Computed values

compound; symmetry; case; expt.; functional; remark; result
eta2-AlCu; C2/m, #12; (001) plane strained biaxially by -2.4%; -; PET-OMat-S (machine-learned potential); -; "strain energy Es 11.04 meV/atom; mean in-plane stress σ∥ (positive = tensile) -5.392 GPa"
FeAlO₃; R32, #155; under 2 GPa pressure; -; r2SCAN; -; calculated minimum direct energy gap 1.942 eV
fcc Ti; -; -; Ti (P63/mmc): volume = 17.66 Å³/atom (diffraction); spline MEAM (force field); -; cell volume per atom 17.8 Å³ per atom
ordered GeS₀.₅Se₀.₅; Pmn2₁, #31; (010) plane strained biaxially by -1.6%; -; LDA; -; directionally averaged hole effective mass (harmonic mean) 0.246 m_e
PbGe₇; P3m1, #156; under 3 GPa pressure; -; PBEsol; -; "a 4.033 Å; lattice constant c 13.46 Å; volumetric mass density 6.267 g/cc; average nearest-neighbor distance ⟨dNN⟩ 2.458 Å; shortest Pb–X distance (X in the first shell) 2.609 Å; largest Pb–ligand distance in the first coordination shell 2.667 Å"
Fe₅BiO₈; R3̄m, #166; -; -; PBE+U; -; formation energy -1.56 eV atom⁻¹
W₆PtCo; Pm3̄, #200; in the unit cell of W₆PtAl; -; revPBE; -; "electronic density of states near the Fermi level (within about 0.2 eV) 1.027 states/eV per atom; DOS spin polarization near EF -14.61 %; largest local spin magnetic moment μ_spin 1.170 Bohr magnetons"
MoCo₉; P6̄m2, #187; -; -; PBEsol; -; magnetic moment per atom 1.33 μB/atom
PVO₄; Cmmm, #65; -; -; PBEsol; -; "a 6.164 Å; cell length b 6.264 Å; lattice constant c 2.662 Å; volumetric mass density 4.714 g/cc; average nearest-neighbor distance ⟨dNN⟩ 1.739 Å; shortest O–X distance (X in the first shell) 1.660 Å"
Rb4HgP2; R-3m; -; -; rev-vdW-DF2; -; directionally averaged hole effective mass (harmonic mean) 1.869 m_e
wurtzite InSb; -; (0001) plane strained biaxially by -1%; -; LDA; -; "strain energy Es 2.191 meV/atom; mean in-plane stress σ∥ (positive = tensile) -1.024 GPa"
ordered Sn₀.₀₆₂₅Ge₀.₀₆₂₅Si₀.₈₇₅; P4̄2m, #111; -; -; GFN1-xTB (tight binding); -; bulk elastic modulus 83 GPa
La₄BiSb₃; Pm3̄m, #221; -1.5% [001] uniaxial strain; -; r2SCAN; -; "strain energy Es 3.373 meV/atom; uniaxial stress (tension positive) -2.081 GPa"
Pb₈Cd₂S₅Te₅; Cm, #8; +2% [100] uniaxial strain; -; PBE; doubtful; directionally averaged hole effective mass (harmonic mean) 0.690 m_e
Ba₈Sb₄OH₂; I4/mmm, #139; -; -; PBEsol; -; "stiffness matrix element C33 71.92 GPa; stiffness matrix element C44 16.43 GPa; VRH Poisson's ratio 0.251; longitudinal sound velocity vl (polycrystalline) 3.464 km/s; shear sound speed (polycrystalline) 1.998 km/s; Debye temperature derived from elastic moduli 206.2 K"
zinc-blende BP; F-43m; +1.5% biaxial strain in the (001) plane; unstrained BP (F-43m): electronic permittivity = 7.8 (300 K); LDA; -; average high-frequency dielectric constant 9.206
La₂YAl₃O₉; P4/mmm, #123; (001) plane strained biaxially by -0.75%; -; PBEsol; -; calculated minimum direct energy gap 3.376 eV
TiRuNi₂Si₈; Cmmm, #65; -; -; PBE; -; calculated band-gap energy 0.00 eV
Al₂Te₃; P3̄m1, #164; -; -; LDA; -; electronic density of states near the Fermi level (within about 0.2 eV) 0.354 states/eV per atom
Al₆SbAs₅; P3m1, #156; -; -; PET-OMat-S (machine-learned potential); -; bulk elastic modulus 63 GPa
Cd₃SnS₄; Cmmm, #65; in the unit cell of Cd₃ZnS₄; -; BLYP; -; electronic density of states near the Fermi level (within about 0.2 eV) 0.135 states/eV per atom
AgPd2FeO4; C2/m; -3% biaxial strain in the (001) plane, other dimensions held; -; CHGNet 0.3.0 (machine-learned potential); -; "strain energy Es 21.02 meV/atom; mean in-plane stress σ∥ (positive = tensile) -8.435 GPa"
SnZr₃S₂Se₆; Pm, #6; -; -; PBE; doubtful: it includes the strain energy of another functional's geometry; formation energy -1.10 eV atom⁻¹
SnGe₂SeTe₂; P3m1, #156; -; -; PBEsol; -; "a 4.170 Å; lattice constant c 10.43 Å; volumetric mass density 6.325 g/cc; average nearest-neighbor distance ⟨dNN⟩ 2.841 Å; shortest Te–X distance (X in the first shell) 2.840 Å; largest Te–ligand distance in the first coordination shell 3.096 Å"